ordered Al0.5Ga0.5N (space group No. 156), uniaxial strain ε = -1.2% along [0001]
functional: SCAN
hole effective mass mh* harmonically averaged over directions: 2.457 m0
strain energy per atom: 1.911 meV/atom
uniaxial stress (tension positive): -4.287 GPa

C10H4Br2N4S4 (space group No. 14), pressurized to 2 GPa
functional: LDA
V/N: 12.7 Å^3/atom
experiment: C10H4Br2N4S4 (P21/c) at ambient pressure: volume 15.41 Å³/atom (296 K, diffraction)

TiHf2Se3Te3 (space group No. 156)
functional: HSE12s
remark: doubtful: the average over energy may be far from the value at the Fermi level itself, and can even change the other way
density of states within about 0.2 eV of the Fermi energy: 0.168 states/eV per atom

Ga6NP4As (space group P3m1)
functional: LDA
remark: doubtful: it includes the strain energy of another functional's geometry
E_form: -0.32 eV atom⁻¹